- C$_{12}$H$_{14}$Cl$_4$N$_2$Pt [P-1, triclinic]: r2SCAN + spin-orbit coupling r²SCAN bandgap including SOC 1.91 eV
- C54 Al$_2$Ru: r2SCAN + spin-orbit coupling r²SCAN bandgap including SOC 0.16 eV; vs measured: band gap = 0.3 eV (polycrystal, 95% dense, Arrhenius fit of resistivity above 500 K)
- BeS [P42/mnm]: r2SCAN + spin-orbit coupling r²SCAN bandgap including SOC 3.73 eV; vs measured: BeS (F-43m): band gap = 5.5 eV
- Rb6CaBr8 [R-3]: r2SCAN + spin-orbit coupling r²SCAN bandgap including SOC 4.71 eV
- SnLi$_2$P$_2$O$_7$ [P-1, triclinic]: r2SCAN + spin-orbit coupling r²SCAN bandgap including SOC 4.57 eV
- sodium thallium silver chloride (NaTlAg$_2$Cl$_6$) [R3, rhombohedral]: r2SCAN + spin-orbit coupling r²SCAN bandgap including SOC 1.08 eV
- MoK$_2$As$_2$O$_9$ [P2$_1$/c, monoclinic]: r2SCAN + spin-orbit coupling r²SCAN bandgap including SOC 3.10 eV
- C$_6$H$_{16}$Cl$_6$HfN$_2$S$_2$ [P2$_1$/c, monoclinic]: r2SCAN + spin-orbit coupling r²SCAN bandgap including SOC 4.08 eV
- UK$_2$O$_2$F$_4$ [C2/m, monoclinic]: r2SCAN + spin-orbit coupling r²SCAN bandgap including SOC 2.66 eV
- LuBa$_2$S$_3$Br [P4/nmm, tetragonal]: r2SCAN + spin-orbit coupling r²SCAN bandgap including SOC 2.78 eV
- Ba2Cu2ThTe5 [C2/m]: r2SCAN + spin-orbit coupling r²SCAN bandgap including SOC 0.30 eV
- Y4O4Te3 [Amm2]: r2SCAN + spin-orbit coupling r²SCAN bandgap including SOC 0.75 eV
- Al$_2$ZnSe$_2$S$_2$ [Pm, monoclinic]: r2SCAN + spin-orbit coupling r²SCAN bandgap including SOC 2.49 eV
- Cs$_2$Ge$_2$S$_5$ [C2/c, monoclinic]: r2SCAN + spin-orbit coupling r²SCAN bandgap including SOC 2.99 eV
- C$_7$H$_{12}$AgNO$_3$S [C2, monoclinic]: r2SCAN + spin-orbit coupling r²SCAN bandgap including SOC 3.57 eV
- K2Po [Fm-3m]: r2SCAN + spin-orbit coupling r²SCAN bandgap including SOC 1.52 eV
- radium lead arsenide (RaPb$_2$As$_2$) [R-3m, rhombohedral]: r2SCAN + spin-orbit coupling r²SCAN bandgap including SOC 0.09 eV
- C$_{18}$H$_{15}$N$_3$O [P2$_1$, monoclinic]: r2SCAN + spin-orbit coupling r²SCAN bandgap including SOC 3.12 eV
- AgSnO5P [C2/c]: r2SCAN + spin-orbit coupling r²SCAN bandgap including SOC 1.89 eV
- LiAc3B2O8 [P-3m1]: r2SCAN + spin-orbit coupling r²SCAN bandgap including SOC 4.93 eV
- Zr-Au-Al compound ZrAuAl [F-43m, cubic]: r2SCAN + spin-orbit coupling r²SCAN bandgap including SOC 0.61 eV
- thallium tin iodide (Tl$_2$SnI$_4$) [Cmmm, orthorhombic]: r2SCAN + spin-orbit coupling r²SCAN bandgap including SOC 1.79 eV
- C$_4$H$_4$Al$_2$Br$_6$N$_2$ [P2$_1$/c, monoclinic]: r2SCAN + spin-orbit coupling r²SCAN bandgap including SOC 2.06 eV
- SrV2O6 [P-31m]: r2SCAN + spin-orbit coupling r²SCAN bandgap including SOC 1.92 eV